First-principles data

Compound & Symmetry & System & lab value & Functional & Remark & Result \\
\hline
Y-substituted GaN in the rocksalt structure (Y cation-site fraction 50%) & - & stress-free, Ga24Y24N48 SQS supercell, one configuration & - & r2SCAN+rVV10 & not checked against measurements & cell parameter a 4.685 Å \\
RP-type layered perovskite Sr3Ti2O7 & - & (001) film at +1% biaxial strain, space group Fmm2, the ideal Ruddlesden-Popper cell's axes a ≤ b & - & DFT (PBEsol) & not checked against measurements; its symmetry isn't settled & lattice parameter along the a axis 3.925 Å; unit-cell dimension b 3.925 Å; cell length c 20.090 Å; cell volume divided by the number of formula units 154.77 Å^3; avg. ∠M–X–M (X = anion linking MX₆ octahedra) 177.6 deg \\
AlB2-type VB2 & - & - & a = 3.01, c = 3.07 Å (C32) & RPBE & - & unit-cell edge length a 3.0118 Å; unit cell dimension c 3.0479 Å \\
ReNbSi & P-62m & - & a = 6.719, c = 3.485 Å (hexagonal ZrNiAl-type, 300 K, powder XRD) & r2SCAN meta-GGA & - & unit-cell edge length a 6.828 Å; unit cell dimension c 3.309 Å \\
calcium and germanium co-doped AlN, hexagonal BN-like polymorph with planarity enforced, 12.5% and 12.5% of cation sites respectively & - & stress-free, Al36Ca6Ge6N48 SQS supercell, one configuration & - & DFT (PBEsol) & not checked against measurements & cell parameter a 3.387 Å; c-axis length 4.282 Å \\
Ca/Ti co-doped zinc-blende AlN (16.7% Ca and 16.7% Ti, as fractions of cation sites) & - & stress-free, Al32Ca8Ti8N48 SQS supercell, one configuration & - & DFT-LDA & not checked against measurements & cell parameter a 4.505 Å \\
Al0.67Sc0.33N in the sodium chloride structure with Mg occupying 4.17% of the cation positions and O occupying 4.17% of the anion positions & - & stress-free, Al30Sc16Mg2N46O2 SQS supercell, one configuration & - & r2SCAN+rVV10 & not checked against measurements & cell parameter a 4.223 Å \\
perovskite BaZrO3 & - & (110) film at 0% biaxial strain, space group C2/m, pseudocubic axes a ≤ b & - & DFT-LDA & not checked against measurements; its symmetry isn't settled & lattice parameter along the a axis 4.135 Å; unit-cell dimension b 4.161 Å; cell length c 4.146 Å; cell volume divided by the number of formula units 71.33 Å^3; avg. ∠M–X–M (X = anion linking MX₆ octahedra) 171.7 deg; largest absolute difference between a cell angle and 90° 0.1 deg \\
LaNiSn2 & Cmcm & axes a < c < b & - & r2SCAN meta-GGA & - & unit-cell edge length a 4.529 Å; unit cell dimension b 18.286 Å; unit cell dimension c 4.553 Å \\
Pca2₁ ZrO2 with 12.5% Y on cation sites, compensated by vacancies on 3.12% of O sites & - & stress-free, Zr28Y4O62 SQS supercell, one configuration & - & r2SCAN meta-GGA & a more distorted form of the stress-free polar phase is lower & cell parameter a 5.298 Å; cell length b 5.112 Å; c-axis length 5.166 Å \\
rocksalt-structured AlN with 12.5% of its cation sites taken by Ca and 12.5% by Hf & - & stress-free, Al36Ca6Hf6N48 SQS supercell, one configuration & - & r2SCAN+rVV10 & not checked against measurements & cell parameter a 4.239 Å \\
B2 BePd & Pm-3m & - & a = 2.81 Å (CsCl type) & RPBE & the lattice has imaginary phonons at 295 K in one or more functionals & unit-cell edge length a 2.8497 Å \\
rocksalt-structured Al0.67Sc0.33N with 2.08% of its cation sites taken by Mg and 2.08% by Hf & - & stress-free, Al30Sc16HfMgN48 SQS supercell, one configuration & - & DFT (PBEsol) & not checked against measurements & cell parameter a 4.229 Å \\
wurtzite-structure ZnO with 66.7% of its cation sites occupied by Mg & - & (0001) film, εxx = εyy = -3%, single SQS cell (Mg32Zn16O48) & - & r2SCAN meta-GGA & not checked against measurements & cell parameter a 3.165 Å; c-axis length 5.280 Å \\
Zn/Zr co-doped zinc-blende GaN (12.5% Zn and 12.5% Zr, as fractions of cation sites) & - & stress-free, Ga36Zn6Zr6N48 SQS supercell, one configuration & - & r2SCAN meta-GGA & not checked against measurements & cell parameter a 4.573 Å \\
anatase TiO2/HfO2 (001) superlattice & - & 3 and 1 cation planes in turn, stress-free, space group C2, the ideal anatase cell's axes a ≤ b & - & DFT (PBEsol) & not checked against measurements & lattice parameter along the a axis 3.834 Å; unit-cell dimension b 3.834 Å; cell length c 9.786 Å; cell volume divided by the number of formula units 35.96 Å^3; largest absolute difference between a cell angle and 90° 0.1 deg \\
perovskite BaTiO3:Mg (1 Mg_Ba per 8 f.u.) & - & P4mm, stress-free, axes apc ≤ bpc ≤ cpc & - & r2SCAN+rVV10 & not checked against measurements & lattice parameter along the a axis 3.938 Å; unit-cell dimension b 3.938 Å; cell length c 4.137 Å; cell volume divided by the number of formula units 64.15 Å^3; avg. ∠M–X–M (X = anion linking MX₆ octahedra) 171.2 deg \\
wurtzite-structure Al0.83Sc0.17N with 8.33% of its cation sites occupied by La & - & stress-free, Al36Sc8La4N48 SQS supercell, one configuration & - & r2SCAN meta-GGA & not checked against measurements & cell parameter a 3.261 Å; c-axis length 5.101 Å \\
polar Pca2₁ phase of ZrO2 with 3.12 cat.% Al and 3.12 cat.% Ta & - & stress-free, Zr30AlTaO64 SQS supercell, one configuration & - & r2SCAN+rVV10 & not checked against measurements & cell parameter a 5.269 Å; cell length b 5.042 Å; c-axis length 5.069 Å \\
zinc blende GaN with Ge on 18.8% of the cation sites and compensating vacancies on 6.25% of the cation sites & - & stress-free, one quasi-random Ga36Ge9N48 cell & - & DFT-LDA & not checked against measurements & cell parameter a 4.445 Å \\
Ge-doped o-ZrO2 (Pca2₁) at 12.5% cation substitution with clustered dopants & - & fully relaxed Zr28Ge4O64 supercell & - & HSE06 hybrid DFT & not checked against measurements & cell parameter a 5.321 Å; cell length b 4.996 Å; c-axis length 5.049 Å \\
polar orthorhombic (Pca21) HfO2 with Ba on 6.25% of the cation sites and compensating vacancies on 3.12% of the O sites & - & (001) film at 0% biaxial strain, one quasi-random Hf30Ba2O62 cell & - & r2SCAN meta-GGA & not checked against measurements & cell parameter a 5.295 Å; cell length b 5.030 Å; c-axis length 5.121 Å \\
cation-deficient wurtzite Al0.75Sc0.25N with 2.08% of cation sites vacant to compensate Zr on 6.25% of cation sites & - & (0001) film, εxx = εyy = +3%, single SQS cell (Al32Sc12Zr3N48) & - & r2SCAN+rVV10 & not checked against measurements & cell parameter a 3.374 Å; c-axis length 4.732 Å \\
wurtzite GaN with B on 4.17% of the cation sites & - & (0001) film at -3% biaxial strain, one quasi-random Ga46B2N48 cell & - & DFT (PBEsol) & not checked against measurements & cell parameter a 3.061 Å; c-axis length 5.220 Å \\
polar orthorhombic (space group No. 29) ZrO2 with Ge on 6.25% of cation sites, the dopants arranged to fill adjacent cation planes normal to c in turn & - & fully relaxed Zr30Ge2O64 supercell & - & DFT-LDA & not checked against measurements & cell parameter a 5.226 Å; cell length b 5.002 Å; c-axis length 5.021 Å \\
Ag2Y & I4/mmm & - & a = 3.701, c = 9.201 Å (MoSi2 type) & RPBE & - & unit-cell edge length a 3.798 Å; unit cell dimension c 9.385 Å \\
wurtzite AlN with Sc on 33.3% of the cation sites & - & (0001) film at 0% biaxial strain, one quasi-random Al32Sc16N48 cell & - & DFT-LDA & not checked against measurements & cell parameter a 3.246 Å; c-axis length 4.918 Å \\
scandium-doped GaN, hexagonal BN-like polymorph with planarity enforced, 29.2% cation-site doping & - & stress-free, Ga34Sc14N48 SQS supercell, one configuration & - & r2SCAN meta-GGA & - & cell parameter a 3.436 Å; c-axis length 4.576 Å \\
TiO2 (rutile) & - & (101) film strained 25% of the way to the lattice of RuO2, space group P21/c, the ideal rutile cell's axes & - & DFT-LDA & not checked against measurements & lattice parameter along the a axis 4.558 Å; unit-cell dimension b 4.521 Å; cell length c 2.922 Å; cell volume divided by the number of formula units 30.11 Å^3; largest absolute difference between a cell angle and 90° 0.3 deg \\
layered hexagonal (held flat) Al0.67Sc0.33N with Ga on 8.33% of the cation sites & - & stress-free, one quasi-random Al28Sc16Ga4N48 cell & - & r2SCAN meta-GGA & - & cell parameter a 3.437 Å; c-axis length 4.319 Å \\
zinc-blende Al0.67Sc0.33N co-doped with 4.17% Be on the cation sublattice and 4.17% O on the anion sublattice & - & stress-free, Al30Sc16Be2N46O2 SQS supercell, one configuration & - & DFT (PBEsol) & not checked against measurements & cell parameter a 4.520 Å \\
Pca2₁ HfO2 with 6.25% Al on cation sites, compensated by vacancies on 1.56% of O sites & - & (111) film, εxx = εyy = 0%, single SQS cell (Hf30Al2O63) & - & r2SCAN+rVV10 & not checked against measurements & cell parameter a 5.227 Å; cell length b 4.998 Å; c-axis length 5.023 Å \\